First-principles data

Crystal	Space group	System	observed	Method	Remark	Result
CV2	P-3m1, #164	ε = +2.4% along [11-20], all other strain components zero	-	MS-B86bl	-	density of states within about 0.2 eV of the Fermi energy 0.440 states/eV per atom; mean Fermi speed 2.237 10⁵ m/s; strain energy 8.624 meV atom⁻¹; uniaxial stress (+ tensile, − compressive) 9.815 GPa
MgBeZn4Te6	P3m1, #156	-	-	LAK	-	hole effective mass (harmonic mean over directions) 0.325 m0
CaCdSi2N4	I-4	-	-	PBEsol+U	-	electron effective mass m* 0.34 m0
ZrTiPdIn	P4mm, #99	-	-	DFT-HSE06	-	computed bandgap 0.00 eV
CuIn3P2S2	P-4m2, #115	-	-	DFT-HSE06	without LO-TO splitting	top zone-centre optical mode 348 1/cm
Sn4ZrS4Se6	P3m1, #156	-	-	rVV10	-	bulk elastic modulus 35 GPa
ordered Al0.25In0.75Te	I422, #97	-	-	HISS	doubtful: the cell and its end members may not have kept one structure	alloy formation enthalpy from the I4/mcm parent compounds InTe and AlTe 98.98 meV atom⁻¹
CdHg2S3	Imm2, #44	-	-	DFT-PBEsol	doubtful: two programs disagree under PBEsol	κ_l,avg (300 K) 1.544 W m-1 K-1; isotopically pure lattice thermal conductivity κ_pure at room temperature, averaged over x, y and z 1.554 W m-1 K-1
LuMoO4Cl	P-1	-	-	DFT-r2SCAN	-	volume 16.7 Å³ per atom
CaCu3	R-3m, #166	-	-	PET-OMat-S (machine-learned potential)	without LO-TO splitting	top zone-centre optical mode 233 1/cm
BaSr2CaO4	Cmmm	-	-	PBEsol+D3(BJ)	-	hole effective mass (harmonic mean over directions) 0.999 m0; ω_max(Γ) of the simulation cell 440.3 1/cm; alloy formation enthalpy from the Cmmm parent compounds BaSr3O4 and BaCa3O4 -4.028 meV atom⁻¹
Sb2Te2Se	Immm, #71	-	Sb2Te2Se (R-3m): volume = 30.32 Å³/atom (302 K, diffraction)	MACE-MPA-0 (machine-learned potential)	-	volume 32.3 Å³ per atom
Mg3Zn2S3Se2	R3m, #160	external pressure of 3 GPa	-	DFT-r2SCAN	-	change in cell volume -4.344 %
ZrNbCB	P4/mmm, #123	-	-	PBEsol+DMFT	-	computed bandgap 0.00 eV
GaAl6BN8	P-4m2, #115	ε_biax = -1% in the (001) plane	-	DFT-PBEsol	without LO-TO splitting	top zone-centre optical mode 825 1/cm
ScZr3Ga2	P-4m2, #115	-	-	MACE-MPA-0 (machine-learned potential)	-	heat of formation -0.39 eV/atom
ordered Cd0.5Hg0.5Se	Cm, #8	ε_biax = +1.5% in the (001) plane	-	PBEsol+D3	doubtful: this method may have relaxed the cell to another structure than the given one; without LO-TO splitting	top zone-centre optical mode 210 1/cm
Ba3Lu4O9	R3	-	a = 6.03, c = 24.753 Å (diffraction)	DFT-r2SCAN	-	unit-cell parameter a 5.999 Å; lattice parameter c 24.87 Å; ρ_calc 8.072 g cm⁻³; mean nearest-neighbour distance 2.270 Å; shortest center-to-vertex distance in the O coordination polyhedron 2.161 Å; longest O bond length in the first coordination shell 2.356 Å
barium selenide (BaSe)	P63/mmc, #194	-	BaSe (phase not stated): band gap = 3.42 eV (2 K, indirect, X-Γ)	DD-r²SCANH	-	computed bandgap 3.05 eV
CuAu-I-type MnPd	-	under biaxial strain of +1% in the (001) plane, other dimensions fixed	-	DFT-r2SCAN	-	magnetization M 0.00 Bohr magnetons per atom
TeAsCl	P63mc, #186	ε = +2.4% along [1-100], all other strain components zero	-	PET-MAD-S 1.6+D3(BJ) (machine-learned potential)	-	lowest optical phonon frequency at Γ (imaginary shown as negative) 25.96 1/cm
LuCuSe2	R-3m, #166	-	LuCuSe2 (trigonal, P-3): density = 7.35 g/cm³ (X-ray)	DFT-HSE06	-	ρ_calc 5.870 g cm⁻³; mean nearest-neighbour distance 2.404 Å; unit-cell parameter a 4.159 Å; lattice parameter c 22.46 Å; mean Lu-site bond distance (CN = 6) 2.820 Å
Sn2Si3C4Ge	P3m1, #156	[11-20] axis strained uniaxially by +0.5%	-	PET-MAD-S 1.6 (machine-learned potential)	-	strain energy 0.239 meV atom⁻¹; uniaxial stress (+ tensile, − compressive) 1.082 GPa
Li3VTe4	P-43m, #215	-	-	DFT-HSE06	without LO-TO splitting	top zone-centre optical mode 370 1/cm
Be4Se3O	P-43m	-	-	DFT-PBEsol	without LO-TO splitting	top zone-centre optical mode 646 1/cm
YVOSe2	C2/m	at 10 GPa	-	MS0	-	volume 16.6 Å³ per atom
TaTi3C2	P-3m1	-	-	GAM	-	density of states within about 0.4 eV of the Fermi energy 0.789 states/eV per atom; alloy formation enthalpy from the P-3m1 parent compounds Ti2C and Ta2C 18.62 meV atom⁻¹
Sc2IrAg	P4/mmm	-	-	MACE-MPA-0 (machine-learned potential)	-	heat of formation -0.68 eV/atom
MgAcGeBr	R-3m	-	-	r²SCAN+D3(BJ)	-	lowest optical phonon frequency at Γ (imaginary shown as negative) 36.82 1/cm
ordered Mg0.5Zn0.5O	P3m1, #156	-	-	DFT-HSE06	doubtful: it includes the strain energy of another functional's geometry	heat of formation -2.16 eV/atom
ordered Sn0.2Ge0.8	Imma, #74	-	-	vdW-DF-cx	-	density of states within about 0.2 eV of the Fermi energy 0.048 states/eV per atom
vanadium diphosphide (VP2)	P6/mmm, #191	-	-	SevenNet-l3i5 (machine-learned potential)	-	lowest optical phonon frequency at Γ (imaginary shown as negative) -112.1 1/cm